Computed values

| formula | space group | system | method | remark | top zone-centre optical mode [1/cm] | experiment |
|---|---|---|---|---|---|---|
| Sn2Pb3Se2Te3 | R3m | - | SevenNet-l3i5 (machine-learned potential) | without LO-TO splitting | 141 | - |
| NaLiSrBr4 | Cm | at 2 GPa | DFT-r2SCAN | without LO-TO splitting | 274 | - |
| BaZn2SiSn | I4mm | - | SevenNet-0 (machine-learned potential) | without LO-TO splitting | 209 | - |
| CrNi2Ag | P4/mmm, No. 123 | P = 2.5 GPa | DFT-HSE06 | without LO-TO splitting | 301 | - |
| FrLuSe2 | P63/mmc, No. 194 | - | PET-MAD-S 1.6 (machine-learned potential) | without LO-TO splitting | 167 | - |
| ZrGa2In | P4/mmm, No. 123 | - | PET-MAD-S 1.6 (machine-learned potential) | without LO-TO splitting | 198 | - |
| VPt3 | Pm-3m, No. 221 | +2% [111] uniaxial strain | DFT-PBEsol | without LO-TO splitting | 189 | - |
| CsRbK2I4 | P2/m, No. 10 | - | DFT-HSE06 | without LO-TO splitting | 106 | - |
| Rb2ZnO2 | I4/mmm | - | SevenNet-0 (machine-learned potential) | without LO-TO splitting | 707 | - |
| In3AlN3P | P3m1, No. 156 | - | DFT-r2SCAN | without LO-TO splitting | 723 | - |
| stannite Cu2CdGeSe4 | I-42m | +1.6% uniaxial strain along [100] | BEEF-vdW | without LO-TO splitting | 242 | unstrained Cu2CdGeSe4 (Pmn21): highest zone-centre phonon = 277 cm⁻¹ (powder, 295 K, micro-Raman) |
| D022 tantalum trialuminide | - | under +0.75% shear between [100] and [001] | PET-OMAD-S (machine-learned potential) | without LO-TO splitting | 341 | - |